First-principles data

## KNaSn₂Bi₂ in P6₃mc
r²SCAN results
mass density: 5.52 g/cc
formation energy ΔE_cp relative to the most competing phases: 19 meV per atom
E_coh: 2.46 eV/atom
DOS at E_F: 0.025 per eV per atom

## ZnMnTe₂ in P4/nmm
r2SCAN+rVV10 results
maximum atomic magnetic moment μ_max: 4.16 μB
J_s: 0.00 T
min(E_non-FM) − E_FM: -392 meV per magnetic atom

## (SF2)(CSOF4) in P1
r2SCAN+D4 results
E_f: -1.37 eV/atom

## Li₂BaSe₂ in I4/mmm
r²SCAN results
E_f: -1.78 eV/atom

## FeNi6Ga in P4/mmm
r²SCAN results
volume per atom: 11.0 Å^3/atom

## Li₂MgSnS₄ in Pna2₁
r²SCAN results
E_f: -1.22 eV/atom

## NaBS₂O₈ in I-4
a fit to the RPA's screening (on r2SCAN's bands) results
inverse screening length μ: 1.46 Å⁻¹

## RbK₄AlO₄ in Pmmn
HSE06 results
calculated lowest direct bandgap: 3.31 eV

## cubic RbMgH₃
r²SCAN results
bulk elastic modulus: 36 GPa

## ZnAl2ZrN4 in P63mc
r²SCAN results
E_f: -1.35 eV/atom

## NaCoS₂ in C2/c
r²SCAN results
mass density: 2.96 g/cc
formation energy ΔE_cp relative to the most competing phases: 150 meV per atom
E_coh: 3.61 eV/atom

## RbMnBr₃ in Pm-3m, element: Mn
r2SCAN+U (U by linear response) results
r2SCAN bandgap with only the r2SCAN-derived Hubbard U: 3.56 eV

## Fe₂Rh₃ in I4/mmm
r²SCAN results
volume per atom: 13.7 Å^3/atom

## (S6)2(SCl3)(AsCl6) in R3
r2SCAN+D4 results
E_f: -0.19 eV/atom

## RbI2Cl in P4/mmm
HSE06 results
calculated energy band gap: 1.95 eV

## VO in R-3
r²SCAN results
E_f: -2.24 eV/atom
observed: VO (Fm-3m): formation enthalpy -418 kJ/mol (298 K)

## LiMn₃O₆ in P1
r2SCAN+U results
net magnetic moment μ: 0.00 μB/atom

## WFe₄CoAl₄ in P4/mmm
r²SCAN results
mass density: 8.15 g/cc
E_coh: 4.79 eV/atom
DOS at E_F: 0.379 per eV per atom

## TlHgF₃ in P6₃mc
HSE06 results
E_f: -1.56 eV/atom

## CaMoN2 in P63mc
r²SCAN results
mass density: 6.04 g/cc
formation energy ΔE_cp relative to the most competing phases: 35 meV per atom
E_coh: 5.37 eV/atom

## SrHf₂O₄F₂ in Immm
r2SCAN+rVV10 results
E_f: -3.78 eV/atom

## MnCuGe in P6₃mc
r²SCAN results
volume per atom: 14.7 Å^3/atom

## Cr₃Os in Pm-3n
GGA-PBE results
volume per atom: 12.5 Å^3/atom
observed: volume 12.79 Å³/atom (diffraction)

## FeCoSi₂ in P2₁
GGA-PBE results
mass density: 6.44 g/cc
formation energy ΔE_cp relative to the most competing phases: 3 meV per atom
E_coh: 5.32 eV/atom
DOS at E_F: 0.14 per eV per atom

## BaPdTe in P63mc
GGA-PBE results
volume per atom: 32.1 Å^3/atom

## NdCu₂O₄ in C2/c
GGA-PBE results
mass density: 6.65 g/cc
formation energy ΔE_cp relative to the most competing phases: -52 meV per atom
DOS at E_F: 0.11 per eV per atom

## MnHfO₃ in R3c, double counting: following, kelvin: 600
PBEsol+DMFT at 600 K results
share of the density of states projected onto magnetic ions at the poorer gap edge in dynamical mean-field theory (0 if there is no gap or a wide band sets it): 14 %

## Li₂SrSnSe₄ in I-42m
GGA-PBE results
net magnetic moment μ: 0.00 μB/atom

## MnPt₃O₇ in R-3
r2SCAN+U+rVV10 results
maximum atomic magnetic moment μ_max: 4.06 μB
J_s: 0.00 T
min(E_non-FM) − E_FM: -4 meV per magnetic atom

## full-Heusler Ru₂TiSn, temperature: 300, doping: 20
scattering in proportion to the density of states in r2SCAN with spin-orbit coupling results
thermoelectric power for 10²⁰ electrons/cm³ at 300 K assuming a relaxation time inversely proportional to the density of states: -123 uV/K
S (p = 10²⁰ cm⁻³, T = 300 K, τ⁻¹ ∝ DOS): 32 uV/K

## zircon-type ThGeO₄, element: Th
r2SCAN, harmonic results
lowest optical phonon frequency ω_opt(Γ) in r2SCAN (< 0 if imaginary): 107 cm⁻¹
r2SCAN wavenumber of the highest optical mode at Γ excluding the non-analytical term: 827 cm⁻¹
softest cell-doubling zone-boundary phonon in r2SCAN (imaginary frequencies given as negative): 44 cm⁻¹
phonon ω_min (r2SCAN, negative if imaginary, else 0): 0 cm⁻¹
upper limit of the r2SCAN phonon spectrum: 853 cm⁻¹
r²SCAN mean phonon frequency: 357 cm⁻¹

## GaRuO₄ in I4₁md, double counting: following, kelvin: 600
PBEsol+DMFT at 600 K results
share of the density of states projected onto magnetic ions at the poorer gap edge in dynamical mean-field theory (0 if there is no gap or a wide band sets it): 53 %